tetragonal In2AlSbAs2 (I-4m2, #119); DFT-LDA (remark: doubtful: so small a gap may close between the k-points); computed band gap: 0.1 eV
B20 cobalt monogermanide, +5.4% [001]/[110] shear strain; GGA-PBEsol; energy relative to the unstrained structure: 10.45 meV/atom; shear stress τ: 5.152 GPa
corundum-type dititanium trioxide (R-3c, #167), +1% strain applied along the [0001] axis; GGA-PBE; mean atomic volume: 11 A^3/atom [experiment: unstrained Ti2O3 (R-3c): volume 10.44 Å³/atom (diffraction)]
trigonal InGaP2 (P3m1, #156); r2SCAN meta-GGA (remark: doubtful: it includes the strain energy of another functional's geometry); E_f: -0.4 eV per atom
tetragonal Cs2TaNbO6 (P4/mmm, #123); RPBE; computed minimum direct energy gap: 1.341 eV
hexagonal lanthanum sesquioxide (P-3m1, #164), (0001) in-plane biaxial strain of -1.6%; GGA-PBEsol; mean atomic volume: 16 A^3/atom [experiment: unstrained La2O3 (Ia-3): volume 18.62 Å³/atom (diffraction)]
hexagonal LiHgC12 (P6/mmm, #191); GGA-PBE (remark: doubtful); lattice constant c: 12.14 Å; mean distance between the mercury site and the 18 closest atoms: 4.368 Å
monoclinic Ge2STe (Pm, #6); GGA-PBE; unit-cell parameter a: 4.376 Å; unit-cell edge length b: 4.005 Å; lattice constant c: 6.019 Å; density: 4.837 g/cc; average nearest-neighbor distance ⟨d_NN⟩: 2.561 Å; conventional unit cell angle β: 97.07 °
SnBrI, nanosheet; GGA-PBE; electron effective mass m*: 0.29 m₀
Pt2In3Al (Cmmm), -1.5% biaxial strain in the (001) plane; GGA-PBEsol; first-shell Pt bond distance (max.): 2.822 Å; out-of-plane strain ε_⊥ for the (001) orientation: 1.662 %
monoclinic Y2TaNbO8 (P2, #3); MACE-MPA-0+D3(BJ) (machine-learned potential); mean atomic volume: 12 A^3/atom
InSe, sheet; PBE0@PBE; computed band gap: 3.1 eV
MoVC2 (P-3m1); LAK; E_f: -0.1 eV per atom
trigonal AlGaN2 (P3m1, #156); HSE06 hybrid DFT; computed band gap: 4.2 eV
Ti4Sn2CN (P-3m1); SCAN (remark: doubtful: it includes the strain energy of another functional's geometry); E_f: -1.0 eV per atom
trigonal Al3P2As (P3m1, #156); GGA-PBEsol (remark: doubtful: it includes the strain energy of another functional's geometry); E_f: -0.5 eV per atom